Computed values

compound	space group	case	expt.	method	remark	result
hexagonal Pd2Si	-	at p = 7.5 GPa	Pd2Si (P-62m) at ambient pressure: volume 13.94 Å³/atom (diffraction)	DFT-PBE	-	cell volume per atom 13.9 Å³/atom
trigonal Hf3Nb3C4	P3m1, no. 156	-	-	vdW-DF-cx	-	electronic density of states near the Fermi level (within about 0.2 eV) 0.619 states/eV per atom
hexagonal BAs	P6_3/mmc, no. 194	uniaxial [11-20] strain of +1.5%	-	rev-vdW-DF2	doubtful	c-axis length 7.428 Å
cubic Sr2PbZrO6	Fm-3m, no. 225	-	-	HSE06@PBE	-	computed E_gap 4.39 eV
monoclinic MgZn3Cd2O6	Cm, no. 8	+1% isotropic strain within the (100) plane	-	DFT-PBE	-	m_e* 0.13 m0
rock-salt TiN	Fm-3m, no. 225	uniaxial [001] strain of +0.8%	unstrained TiN (Fm-3m): volume 9.51 Å³/atom (diffraction)	GFN1-xTB (tight binding)	-	cell volume per atom 9.2 Å³/atom
1T-HfSe2	P-3m1, no. 164	+1% isotropic strain within the (0001) plane	unstrained HfSe2 (1T, P-3m1): smallest direct gap 2.02 eV (reflectivity)	GW (G0W0 from PBEsol)	-	computed E_g^dir 2.047 eV
tetragonal ScHf4N5	I4/m, no. 87	-	-	DFT-PBEsol	-	electronic density of states near the Fermi level (within about 0.2 eV) 0.267 states/eV per atom
tetragonal ScAlO3	I4/mcm, no. 140	-	-	DFT-PBEsol	doubtful	reciprocal of the direction-averaged inverse hole effective mass 1.093 m0
Co2CuAl5	Pm	-	-	DFT-PBE	-	electronic density of states near the Fermi level (within about 0.2 eV) 0.387 states/eV per atom
half-Heusler YNiBi	F-43m, no. 216	+3% isotropic strain within the (001) plane	-	revPBE	without LO-TO splitting	highest-frequency Γ mode without LO–TO splitting 168 1/cm
rutile GeO2	-	at p = 5 GPa	GeO2 (rutile, P42/mnm) at ambient pressure: band gap 4.68 eV	GW (G0W0 from PBE)	-	computed E_gap 3.62 eV
monoclinic Ti2N2O	Cc, no. 9	-2.4% isotropic strain within the (001) plane	-	PET-OMat-S (machine-learned potential)	-	cell volume per atom 10.3 Å³/atom
InAlN2	R-3m	+1% biaxial strain in the (0001) plane	Al0.5In0.5N (alloy, wurtzite, P63mc): optical gap 2.56 eV (film, sputtered on sapphire, degenerate n-type 10^20-10^21 cm-3, Burstein-Moss shifted)	GW (G0W0 from PBE)	-	computed E_g^dir 3.092 eV
orthorhombic SiSnO4	Cmmm, no. 65	-	-	DFT-HSE06	-	computed E_gap 3.64 eV
rhombohedral Ga7P4As3	R3m, no. 160	keeping the In7P4As3 lattice	-	DFT-PBE	-	average nearest-neighbour interatomic distance 2.589 Å; average nearest-neighbor distance at the 4-coordinate Ga site 2.623 Å
L12 Pt3Ni	Pm-3m	+1% biaxial strain in the (001) plane, other dimensions held	-	DFT-PBE	-	magnetic moment 0.00 Bohr magnetons per atom
tetragonal Ga3B2N5	I-4m2, no. 119	-	-	DFT-r2SCAN	-	cell volume per atom 9.0 Å³/atom
orthorhombic Co3Pd3In2Bi2	Pmm2, no. 25	-	-	PET-OMat-S (machine-learned potential)	-	cell volume per atom 18.7 Å³/atom
Y3TiO6	P-62m	-	-	DFT-r2SCAN	-	electronic density of states near the Fermi level (within about 0.2 eV) 0.401 states/eV per atom; spin polarization ratio near the Fermi energy 82.05 %; largest local magnetic moment (spin contribution) 0.665 Bohr magnetons
tetragonal MnFePdNi	P4mm, no. 99	-	-	DFT (LDA)	doubtful: it relaxed to a cell whose proportions differ from the given one's by over 8%	E_form 0.11 eV per atom
SnSi5C6	P3m1	-	-	DFT-PBE	-	E_form 0.00 eV per atom
rhombohedral GaAlSb2	R3m, no. 160	-	-	GW (G0W0 from PBE)	-	computed E_g^dir 0.658 eV
tetragonal ZrHfN2	P4/mmm, no. 123	-	-	DFT-r2SCAN	-	C13 111.5 GPa; C33 591.0 GPa; C44 124.9 GPa; ν_H 0.250; speed of sound (longitudinal, polycrystalline) 6.855 km s⁻¹; v_t (polycrystal) 3.957 km s⁻¹
tetragonal TlGaS2	I4/mcm, no. 140	-	-	DFT-PBEsol	-	cell volume per atom 22.9 Å³/atom
orthorhombic CsPbBr3	Pnma	-	-	DFT-PBE	-	computed E_gap 2.79 eV
Na2TaBiO6	P4/mmm	+2% uniaxial strain along [100]	-	revPBE	-	computed E_gap 0.00 eV
hexagonal TaPbSe2	P-6m2, no. 187	-	volume 23.96 Å³/atom (diffraction)	PET-MAD-S 1.6 (machine-learned potential)	-	cell volume per atom 24.8 Å³/atom
Sr2ZrSnO6	P4/mmm	on the lattice of Ba2ZrSnO6	-	DFT (LDA)	doubtful	reciprocal of the direction-averaged inverse hole effective mass 1.162 m0
monoclinic Cs2AlGaS4	C2, no. 5	+2.4% isotropic strain within the (001) plane	-	DFT-r2SCAN	-	strain energy 2.666 meV per atom; mean in-plane stress σ_∥ (positive = tensile) 0.619 GPa
trigonal PtNiCuAl3	P3m1, no. 156	-	-	MACE-MPA-0 (machine-learned potential)	-	C44 34.08 GPa; ν_H 0.400; speed of sound (longitudinal, polycrystalline) 4.957 km s⁻¹; v_t (polycrystal) 2.025 km s⁻¹; Debye temperature derived from elastic moduli 288.6 K
cubic GeTe	Fm-3m, no. 225	-	volume 27.27 Å³/atom (diffraction)	DFT-PBEsol	-	cell volume per atom 25.6 Å³/atom